Zr2NbGe2 in P4/mbm by DFT (r2SCAN) => volume 18.5 Å³ per atom
ZrFe4Be8 in I4/mmm by DFT (r2SCAN) => largest atomic moment 2.02 μB, magnetisation 0.00 T, size of the spin polarisation at Fermi level 0.00 %, lead of parallel spins over the best other order -45 meV per magnetic atom
Rh2Sb in Pnma by DFT (r2SCAN) => calculated band gap 0.00 eV
MgAlNbWN4 in Pbcm by DFT (r2SCAN) => volume 9.5 Å³ per atom
frohbergite (iron ditelluride) by r²SCAN+rVV10 => calculated least direct gap 0.88 eV
Cr7Ge in Im-3m by DFT (r2SCAN) => formation energy 0.02 eV per atom
Sc3O5 in Pc by DFT (r2SCAN) => formation energy -3.54 eV per atom
CaNi2Si2 in I4/mmm by DFT (r2SCAN) => volume 15.1 Å³ per atom
ZnAl2Se4 in Cmcm by DFT (r2SCAN) => formation energy -0.71 eV per atom
SrZr3CS5 in P-1 by DFT (r2SCAN) => formation energy -1.72 eV per atom
xifengite (Fe5Si3) by DFT (r2SCAN) => density 6.61 g/cm³, energy above competing phases 6 meV/atom, cohesive energy 4.91 eV/atom, states at Fermi level 0.55 per eV per atom; vs observed: density 6.46 g/cm³ (Mn5Si3 type)
Ba6Si in P21/m by DFT (r2SCAN) => magnetic moment 0.00 μB per atom
In2AlO4 in P21/m by DFT (r2SCAN) => formation energy -2.23 eV per atom
LiNbMnAl in F-43m by DFT (r2SCAN) => volume 14.7 Å³ per atom
silicon(IV) iodide (SiI4) in Pa-3 by DFT (r2SCAN) => shear modulus 3 GPa, Young's modulus 6 GPa
SrMn2As2 in P-3m1 by DFT (r2SCAN) => largest atomic moment 4.07 μB, magnetisation 0.00 T, lead of parallel spins over the best other order -305 meV per magnetic atom; vs observed: ordered moment 3.6 μB (trigonal CaAl2Si2-type, for Mn, neutron diffraction)